We ran r2SCAN+U on CuFeCrO4 in Imma and found that its calculated density is 5.36 g/cc. When CsPbBr3 in Pmmn is calculated with an optimally tuned hybrid (PBE-based), the tuned fraction of short-range exact exchange is 46.5 % and the ⟨r²⟩ − ⟨r⟩² of the Wannier function used for tuning is 1.94 Å². We ran r2SCAN+rVV10 on ordered K0.5Li0.5NO3 in R-3 and found that its atomic volume is 12.1 Å^3/atom. We ran r2SCAN+rVV10 on Rb3Mg2HgBi3 in Cmme and found that its theoretical energy gap is 0.06 eV. When PdSO4 in C2/c is calculated with hybrid DFT (HSE06), the atomic volume is 14.8 Å^3/atom. We ran DFT (r2SCAN) on B2 ZrCo (treated as non-magnetic) and found that its atomic volume is 15.8 Å^3/atom. In experiments on ZrCo (Pm-3m), the volume is 16.09 Å³/atom (diffraction). We ran rev-vdW-DF2 on As2Te2S in C2 and found that its heat of formation is 0.01 eV/atom. We ran DFT (r2SCAN) on RaCuMn2O6 in Cm and found that its theoretical energy gap is 1.25 eV.